First-principles data

- CrB-type niobium monoboride, -0.5% strain applied along the [010] axis: PBEsol resistivity at 300 K 8.8 μΩ cm [experiment: unstrained NbB (CrB type, Cmcm): resistivity = 64.5 μΩ cm (298 K)]
- RuZr<sub>2</sub>Si (space group #194): PBEsol calculated band gap 0.00 eV
- tetragonal silicon disulfide, (001) biaxial strain, ε = -1.5%: HSE06@PBE calculated band gap 3.90 eV
- A15 Mo3Ge (space group Pm-3n), on the lattice of Mo3Si: LDA (remark: doubtful) density of states within about 0.2 eV of the Fermi level 0.404 states/eV per atom
- Sn<sub>2</sub>GeSi (space group #115), +2% strain applied along the [001] axis: PBEsol elastic constant C44 39.59 GPa, energy relative to the unstrained cell 2.180 meV/atom, Poisson's ratio (Hill average) 0.251, longitudinal speed of sound in a polycrystal 4.401 km/s, transverse speed of sound in a polycrystal 2.537 km/s, elastic Debye temperature 276.4 K
- ScPdSb (space group F-43m), on the lattice of ScNiSb: GW (G0W0 from PBEsol) calculated band gap 0.53 eV [experiment: unstrained ScPdSb (F-43m): band gap = 0.23 eV]
- NiAs-type SnAu, (11-20) biaxial strain, ε = +1.6%: r²SCAN density of states within about 0.2 eV of the Fermi level 0.328 states/eV per atom, mean Fermi velocity 11.77 10⁵ m/s, Drude plasma energy (mean over directions) 7.410 eV, resistivity times mean free path, ρλ (mean over directions) 11.16 10⁻¹⁶ Ω m², energy relative to the unstrained cell 3.565 meV/atom, mean in-plane stress, positive in tension 1.466 GPa
- antifluorite Mg2Ge (space group Fm-3m), at 1.5 GPa: PBE longitudinal speed of sound in a polycrystal 6.113 km/s, transverse speed of sound in a polycrystal 3.811 km/s, elastic Debye temperature 450.5 K [experiment: Mg2Ge (Fm-3m) at ambient pressure: Debye temperature = 363 K (300 K)]